{"formula": "SnGeO₃", "sg": "R3̄", "xc": "M05-2X", "computed smallest direct gap [eV]": 6.300}
{"formula": "yttrium scandium aluminum nitride YSc₂Al₃N₆", "sg": "P3̄m1", "xc": "r2SCAN+rVV10", "computed smallest direct gap [eV]": 1.381}
{"formula": "NaZnP", "sg": "P4/nmm", "xc": "DFT-PBEsol", "computed smallest direct gap [eV]": 0.852}
{"formula": "indium aluminum nitride In₂AlN₃", "sg": "P3̄m1", "case": "(0001) biaxial strain, ε = -2.4%", "xc": "r2SCAN0", "computed smallest direct gap [eV]": 3.513}
{"formula": "barium gallium tantalum oxide Ba₂GaTaO₆", "sg": "Fm3̄m", "case": "cell parameters taken from Ba₂InTaO₆", "xc": "LC-ωPBE", "computed smallest direct gap [eV]": 10.55}
{"formula": "ZnMgSi₂P₄", "sg": "I4̄", "xc": "r2SCAN+D3(BJ)", "computed smallest direct gap [eV]": 1.562}
{"formula": "ordered CaS₀.₇₅Se₀.₂₅", "sg": "P4/mmm", "xc": "DFT-HSE06", "computed smallest direct gap [eV]": 3.264}
{"formula": "Ag₄KCsRb₂S₄", "sg": "C2/m", "case": "(100) biaxial strain, ε = +2%", "xc": "GW (G₀W₀@r2SCAN)", "computed smallest direct gap [eV]": 1.304}
{"formula": "lithium vanadium oxide LiVO₂", "sg": "P6₃/mmc", "case": "cell parameters taken from LiNbO₂", "xc": "rSCAN", "computed smallest direct gap [eV]": 1.127}
{"formula": "ordered Ge₀.₅Si₀.₅C", "sg": "P4̄m2", "case": "(001) biaxial strain, ε = +2.4%", "xc": "PBE0", "computed smallest direct gap [eV]": 3.380}
{"formula": "In2GaTeSe2", "sg": "P3m1", "case": "+1.6% uniaxial strain along [11-20]", "xc": "r2SCAN+D3(BJ)", "computed smallest direct gap [eV]": 0.439}
{"formula": "lithium hafnium rhodium silicide LiHfRhSi", "sg": "F4̄3m", "xc": "DFT-PBEsol", "computed smallest direct gap [eV]": 2.143}
{"formula": "zinc blende aluminum nitride", "xc": "M08-SO", "computed smallest direct gap [eV]": 8.499, "expt.": "AlN (F-43m): smallest direct gap 5.93 eV (film, spectroscopic ellipsometry)"}
{"formula": "SrRbCO₃F", "sg": "P6̄m2", "case": "+2% biaxial (101̄0) strain at constant perpendicular cell length", "xc": "MS0", "computed smallest direct gap [eV]": 4.706}
{"formula": "potassium zinc arsenide KZnAs", "sg": "P6₃/mmc", "xc": "DFT-HSE06", "computed smallest direct gap [eV]": 1.097}
{"formula": "strontium zinc oxide Sr₂ZnO₃", "sg": "Immm", "xc": "DFT-HSE06", "computed smallest direct gap [eV]": 3.937}
{"formula": "α-gallium(III) nitride", "case": "+2.4% [112̄0] uniaxial strain, lateral dimensions fixed", "xc": "DFT-r2SCAN", "computed smallest direct gap [eV]": 2.107, "expt.": "unstrained GaN (wurtzite, P63mc): band gap 3.5 eV (300 K)"}
{"formula": "sodium niobium sulfide NaNbS₂", "sg": "P6̄m2", "xc": "WC", "computed smallest direct gap [eV]": 1.456}
{"formula": "CdRbClBr₂", "sg": "P2₁/m", "xc": "DFT-HSE06", "computed smallest direct gap [eV]": 4.316}
{"formula": "AlBN₂", "sg": "R3m", "case": "at a pressure of 3 GPa", "xc": "DFT-r2SCAN", "computed smallest direct gap [eV]": 4.449}
{"formula": "potassium sodium cadmium hydride KNa₂CdH₅", "sg": "Immm", "xc": "DFT-HSE06", "computed smallest direct gap [eV]": 2.923}
{"formula": "Sn₃Ga₃Sr₂BaH₃", "sg": "R3", "xc": "rSCAN", "computed smallest direct gap [eV]": 0.748}
{"formula": "cesium silver hydride Cs₂Ag₃H₅", "sg": "C2/m", "case": "cell parameters taken from Cs₂Na₃H₅", "xc": "DFT-HSE06", "computed smallest direct gap [eV]": 2.193}
{"formula": "RbBeCl3", "sg": "Cmc21", "xc": "DFT-PBEsol", "computed smallest direct gap [eV]": 5.386}